Computed values

Task: estimate the rev-vdW-DF2 result for neutral In_Ti in Ti2Pt2InSb (I-42d) (24-atom host supercell).
Answer: theoretical largest energy gap near the Fermi level 0.626 eV and theoretical energy of the lowest unoccupied state relative to the highest occupied state 0.000 eV

Q: What does r2SCAN+rVV10+SOC give for Pb substituting for Ag in Y3Ag3SnSe8 (R-3m) (1 in 6) (remark: doubtful: it includes the strain energy of another functional's geometry)?
A: The substitutional energy is -0.62 eV.

Q: What does r2SCAN give for Fe_Mn (8-fold site) in La3Mn2Sb3O14 (R-3m) (1 of 4 replaced)?
A: The a is 7.564 Å, the length of lattice vector c is 17.74 Å, the ⟨d_NN⟩ (dopant site, 2-fold coordination) is 1.951 Å and the volumetric strain based on volume per atom is -0.211 %.

Task: estimate the r2SCAN result for the (11-20) surface of CoNi3Cu4 (R3m) (4.9 Å thick).
Answer: average nearest-neighbor distance 2.387 Å, extent of the slab's atomic coordinates along the surface normal 3.634 Å and closest atom–atom distance 2.356 Å

Task: estimate the r2SCAN result for Si_S (site 2 of 3) in enargite-type copper thiophosphate (1 of 16 replaced).
Answer: a 7.103 Å, unit cell dimension b 6.361 Å, length of lattice vector c 6.102 Å, ⟨d_NN⟩ (dopant site, 4-fold coordination) 2.264 Å and volumetric strain based on volume per atom 0.525 %

Task: estimate the HSE06 result for Sr3Al2Ge2 (Immm).
Answer: DOS within ~0.2 eV of E_F 0.227 states/eV per atom

Task: estimate the HSE06 result for a sheet of WSnS4 (Pmmn) (3 layers).
Answer: workfunction 6.17 eV

Q: What does HISS give for a 2D slab of palladium selenite (C2/m) (3 ML)?
A: The theoretical bandgap energy is 3.33 eV.
As measured, PdSeO3 (P21/m) has an optical gap of 2.71 eV (nanostructure, 2 layers, UV-vis absorption).

Task: estimate the DD-RSH-CAM result for neutral Va_Na in NaNbS6 (Cc) (32-atom host supercell).
Answer: theoretical largest energy gap near the Fermi level 1.544 eV, theoretical energy of the lowest unoccupied state relative to the highest occupied state 1.471 eV, net magnetic moment of the simulation cell (spin only) 1 μB and largest single-site spin moment (m_max) 0.203 μB

Q: What does PBEsol give for the (110) surface of MgRh3In2 (P4/mmm) (9.0 Å thick)?
A: The DOS within ~0.2 eV of E_F is 0.606 states/eV per atom.

Task: estimate the r2SCAN result for ordered Sn2CdTe1.5S1.5 (Amm2).
Answer: DOS within ~0.4 eV of E_F 0.134 states/eV per atom

Task: estimate the r2SCAN result for neutral Va_Al in Heusler NbCo2Al (32-atom host supercell).
Answer: average outward breathing displacement of the defect's nearest neighbours 0.014 Å and maximum change in position of a host atom 0.047 Å